Computed values

NbCrCN (P4/mmm, no. 123); DFT-PBE (remark: not the ground state); theoretical density 6.937 g/cm3; mean NN distance 2.130 Å; a-axis lattice constant 3.099 Å; cell length c 4.261 Å; average distance from the Cr site to its 6 nearest neighbors 2.171 Å
Bh PtCo (P-6m2, no. 187); DFT-PBEsol; theoretical density 16.14 g/cm3; mean NN distance 2.610 Å; a-axis lattice constant 2.679 Å; cell length c 4.205 Å; average distance from the Co site to its 12 nearest neighbors 2.644 Å [measured: PtCo (P4/mmm): density 15.5 g/cm³ (equiatomic permanent-magnet alloy)]
Co3Zr3GeSi2 (P-6, no. 174); SevenNet-l3i5 (machine-learned potential); bulk elastic modulus 165 GPa
FeSe (P6_3/mmc, no. 194), -0.75% axial strain in the [1-100] direction; DFT (LDA); DOS within ~0.2 eV of EF 1.114 states/eV per atom; average band velocity magnitude at EF 2.667 10⁵ m/s; near-EF spin polarization -26.18 %; maximum local spin moment 1.533 μ_B
Ti2BaSrO6 (Fm-3m, no. 225); DFT (LDA); calculated band gap Eg 1.71 eV [measured: Ba0.5Sr0.5TiO3 (alloy, Pm-3m): optical gap 3.05 eV (film, spin-coated at 5500 rpm on Si, annealed at 850 C, Tauc plot from reflectance)]
TaNbO5 (P1), P1 order with 67% unlike pairs; DFT (r2SCAN) (remark: doubtful: it includes the strain energy of another functional's geometry); relative energy vs. Pm ordering -3.267 meV/atom
Ni2GeSi (Pmc2_1, no. 26), -1.5% axial strain in the [010] direction; DFT-PBEsol; mean atomic volume 12.4 Å^3/atom
PdTe2 (P-3m1, no. 164); rev-vdW-DF2; theoretical density 8.106 g/cm3; mean NN distance 2.726 Å; a-axis lattice constant 4.070 Å; cell length c 5.163 Å; shortest Pd nearest-neighbor distance 2.726 Å [measured: density 8.33 g/cm³ (Cd(OH)2 (C6) type, single crystal, pycnometry), a = 4.037, c = 5.13 Å (X-ray diffraction)]
WMoO5 (Amm2), +3.6% biaxial strain in the (001) plane; DFT-PBEsol; DOS within ~0.2 eV of EF 0.495 states/eV per atom; E_strain 50.69 meV/atom; average in-plane stress (tensile positive) 15.84 GPa
AgZn (R-3m); DFT (LDA); DOS within ~0.2 eV of EF 0.281 states/eV per atom; average band velocity magnitude at EF 11.58 10⁵ m/s; relative energy E_rel vs. the CsCl-type polymorph 21.42 meV/atom
TiHfGe2Si2 (C2, no. 5), -1.2% equibiaxial strain in (001); MACE-MPA-0 (machine-learned potential); E_strain 4.195 meV/atom; average in-plane stress (tensile positive) -3.597 GPa
Co2NiIn (I4/mmm), -1.2% biaxial strain in the (001) plane; rVV10; calculated band gap Eg 0.00 eV